Simulation summary

chalcopyrite CdSiSb2 / HSE12 / hole mass (harmonic mean over directions): 0.134 m_e
bismuth orthoborate [P21/c] / LDA (remark: doubtful: it includes the strain energy of another functional's geometry) / formation energy: -2.17 eV per atom
LaRh6Sn4 [P-6m2], Pt_Rh center (12-fold site), substituted fraction x = 1/18 / r²SCAN / lattice constant a: 7.598 Å / lattice constant c: 4.080 Å / mean distance from the doped site to its 12 nearest neighbours: 2.982 Å / change in volume per atom: 0.302 %
Hf2Ti4In3 [C2/m] / HSE06 / computed band gap: 0.00 eV
Ag3ZnIn8 [Pm-3m], (111) surface plane, film thickness 3.8 Å / HSE06 (remark: doubtful: it includes the strain energy of another functional's geometry) / surface energy: 0.49 J/m²
AuGaS2 [R-3m], (11-20) surface, 3.6 Å film / r²SCAN / surface energy: 0.12 J/m²
Ba2ScTaO6 [P4/mmm], neutral Sc_Ta center, 40-atom host supercell / HSE06 / computed widest gap near the Fermi level: 3.989 eV / computed gap between filled and empty levels: 0.406 eV / net spin moment of the cell: 2 μB / largest spin moment on one atom: 0.236 μB [experiment: undoped Ba2ScTaO6 (Fm-3m): band gap = 4.66 eV (powder, diffuse reflectance)]
NaBiZr2O6 [R3], Sn substituting for Bi, 1 in 4 / PBEsol / substitution energy: 0.46 eV
Y2Pd2Ga [P4/mbm], (101) surface plane, film thickness 11.5 Å / HISS / density of states within about 0.2 eV of the Fermi level: 0.460 states/eV per atom
A15 V3Ir, Ni_Ir center, substituted fraction x = 1/8 / r²SCAN / density of states within about 0.4 eV of the Fermi level: 0.789 states/eV per atom
Ti3Sn [Pm-3m], Ga_Ti center, substituted fraction x = 1/24 / SG4 (remark: doubtful: it includes the strain energy of another functional's geometry) / substitution energy: -0.44 eV
RhIn4 [P4/mmm] / PBEsol / bulk modulus: 70 GPa
IrRh4In5 [P4/mmm], (101) surface, 12.2 Å film / PBEsol / work function: 4.02 eV
ordered Hf0.5Zr0.5O2 [Pc] / PBEsol / shortest distance between two atoms: 2.030 Å
La3AuAl3 [C2/m], neutral Vac_La center (next to 5 Al, 4 Au and 2 La), 42-site supercell, all Δμ = 0 relative to the elemental phases / HSE06 (remark: doubtful: it includes the strain energy of another functional's geometry) / formation energy: 2.46 eV
LaCuAu2 [Cmcm] / r²SCAN / volume: 21.6 Å³ per atom
BaTiS4 [C2/c], (001) surface plane, film thickness 8.3 Å / r²SCAN+D3(BJ) / surface energy: 0.42 J/m²
MgPb3Sn2S6 [P3m1], P_S center (site 6 of 6), substituted fraction x = 1/18 / r²SCAN (remark: doubtful: the cells may differ in a second way, such as a distortion that only some of them made, so their differences needn't come from the stated change) / lattice constant a: 4.070 Å / lattice constant c: 20.75 Å / mean distance from the doped site to its 6 nearest neighbours: 2.783 Å / change in volume per atom: 1.282 %
CuInGa4O8 [F-43m], neutral In_Ga center, 28-atom host supercell / r²SCAN / density of states within about 0.4 eV of the Fermi level: 0.369 states/eV per atom / spin polarisation near the Fermi level: -14.91 % / net spin moment of the cell: 0.144 μB / largest spin moment on one atom: 0.095 μB
TiVO3 [R32], neutral O vacancy (site 2 of 2), 40-atom cell, from the pure elements / PBEsol / formation energy: 5.79 eV
CaSc4Zn5 [P4/mmm], (110) surface plane, film thickness 9.5 Å / r²SCAN+rVV10 / work function: 3.75 eV
Li3Lu3SeS5 [Cm] / r²SCAN / bulk modulus: 53 GPa
Cd2SSe [P-4m2], P substituting for Se, 1 in 8 / r²SCAN / substitution energy: 2.29 eV
As2S2Se [P21/c], 2D slab, 2 monolayers / rVV10 / electron affinity: 4.15 eV